Formula	Symmetry	System	experiment	Theory	Remark	Result
BeS	P42/mnm	-	-	DD-r2SCANH	-	theoretical Eg^dir 5.559 eV
dizinc titanate (Zn₂TiO₄)	P4₃22	-	a = 6.007, c = 8.415 Å (powder XRD); Zn2TiO4 (spinel, Fd-3m): density 5.12 g/cm³	r2SCAN	-	lattice parameter along the a axis 6.011 angstrom; unit cell dimension c 8.396 angstrom; crystallographic density Dx 5.312 g/cc; ⟨dNN⟩ 1.958 angstrom
Ta2MnPd9	I4/mmm	+2.4% uniaxial strain along [100]	-	r2SCAN+rVV10	not the ground state	D(E) averaged from about 0.4 eV below to about 0.4 eV above EF 0.491 states/eV per atom; degree of spin polarisation around EF 6.90 %; max. atomic spin moment ms 4.431 Bohr magnetons
BaCuIn	C2/m	-	-	PET-OMat-S (machine-learned potential)	-	average volume per atom 29.3 Å^3/atom
WPt5	P4/mmm	at 5 GPa	-	MACE-MPA-0 (machine-learned potential)	-	average volume per atom 15.4 Å^3/atom
IrRh6Zn	P4/mmm	-	-	r2SCAN	-	lattice parameter along the a axis 3.800 angstrom; unit cell dimension c 7.618 angstrom; crystallographic density Dx 13.21 g/cc; ⟨dNN⟩ 2.676 angstrom
ordered SnS₁.₅Se₀.₅	P3m1	+3% equibiaxial strain in (0001)	-	HSE06@PBE	-	theoretical Eg^dir 1.754 eV
La3LuSc2O9	P3m1	-	-	HSE06	-	lattice parameter along the a axis 3.714 angstrom; unit cell dimension c 17.59 angstrom; crystallographic density Dx 6.524 g/cc; ⟨dNN⟩ 2.253 angstrom; shortest Sc–neighbor distance in the first coordination shell 2.004 angstrom; distance from scandium to the furthest atom in its first coordination sphere 2.493 angstrom
Sc₂Al₃BN₆	R3	+3% equibiaxial strain in (0001)	-	r2SCAN	-	hole effective mass (harmonic mean over directions) 0.832 m_0; elastic strain energy 16.96 meV atom⁻¹; average in-plane normal stress (+ tensile, − compressive) 8.345 GPa
TaMo	Pm3̄m	-	-	PBEsol+SOC	-	D(E) averaged from about 0.2 eV below to about 0.2 eV above EF 0.563 states/eV per atom
Cr₂PdTe₆	P3̄1m	-	-	HSE06	-	max. atomic spin moment ms 3.159 Bohr magnetons
Zr₂CuAsP	P3m1	under 7.5 GPa pressure	-	AM05	doubtful: the cell may not be fully relaxed	D(E) averaged from about 0.2 eV below to about 0.2 eV above EF 0.514 states/eV per atom
bismuth orthoniobate (BiNbO₄)	C2/c	-0.75% equibiaxial strain in (010)	unstrained BiNbO4 (phase not stated): density 7.297 g/cm³ (from XRD lattice parameters)	HSE06	-	lattice parameter along the a axis 7.087 angstrom; unit-cell edge length b 11.31 angstrom; unit cell dimension c 5.044 angstrom; crystallographic density Dx 7.810 g/cc; ⟨dNN⟩ 1.962 angstrom; shortest O–neighbor distance in the first coordination shell 1.863 angstrom
NiCu₆Zn	P4/mmm	-	-	r2SCAN	-	lattice parameter along the a axis 5.085 angstrom; unit cell dimension c 3.571 angstrom; crystallographic density Dx 9.087 g/cc; ⟨dNN⟩ 2.517 angstrom; shortest Ni–neighbor distance in the first coordination shell 2.514 angstrom; distance from nickel to the furthest atom in its first coordination sphere 2.543 angstrom
Fe₇Pb	I4/mmm	-	-	PET-OMat-S (machine-learned potential)	without LO-TO splitting	highest Γ-point phonon frequency 271 cm^-1
Ba₃Au₂P₄	C2/m	-	-	PET-OMat-S (machine-learned potential)	-	average volume per atom 25.7 Å^3/atom